Computed values

When Cu2ZnSiS4 (Pc) (+2% uniaxial strain along [100]) is calculated with LDA, the mean atomic volume is 17.3 Å³ per atom. In experiments on unstrained Cu2ZnSiS4 (Pmn21), the volume is 18.26 Å³/atom (296 K, diffraction).
When orthorhombic BaSi<sub>2</sub> (+1.5% strain applied along the [001] axis) is calculated with DD-r2SCANH, the calculated minimum direct energy gap is 1.574 eV. In experiments on BaSi2 (Pnma), the smallest direct gap is 1.39 eV (film, 500 nm, 295 K, direct absorption edge from photocurrent spectrum).
We ran PBEsol on Ag2 At6 Cu1 Li3 (No. 157) and found that its CBM effective mass is 0.12 mₑ.
When Be1 Se1 Te1 Zn1 (No. 25) is calculated with r2SCAN, the mean atomic volume is 22.7 Å³ per atom.
When As1 Cu2 Ga1 Se4 (No. 121) is calculated with PET-OMat-S (machine-learned potential) (remark: doubtful: the cell is unstable against strain in DFT), the polycrystalline shear modulus in the Voigt-Reuss-Hill approximation is 5.75 GPa, the VRH-averaged elastic modulus E is 16.71 GPa, the C11 is 78.50 GPa, the C12 is 53.41 GPa, the C13 is 49.37 GPa and the C33 is 65.90 GPa.
We ran DD-RSH-CAM on rock salt ZnO (ε = +1.5% along [001], all other strain components zero) and found that its calculated minimum direct energy gap is 4.402 eV. When unstrained ZnO (P63mc) is measured, the band gap is 3.37 eV (300 K).
We ran r2SCAN+SOC on Cl5 F1 Ra1 Sn1 (No. 8) and found that its formation energy is -2.06 eV atom⁻¹.
We ran PBEsol on HSE06 bands+SOC on ordered Mg<sub>0.5</sub>Cd<sub>0.5</sub>Se (No. 160) and found that its 300 K electron mobility averaged over x, y and z is 416.7 cm²/(V s), its basal-plane electron mobility at 300 K is 422.1 cm²/(V s), its μ<sub>e</sub> along c at 300 K is 405.9 cm²/(V s), its hole mobility μ<sub>h</sub> at 300 K (averaged over directions) is 36.62 cm²/(V s), its 300 K ab-plane hole mobility μ<sub>h</sub> is 49.65 cm²/(V s) and its out-of-plane (c-axis) hole mobility at 300 K is 10.58 cm²/(V s).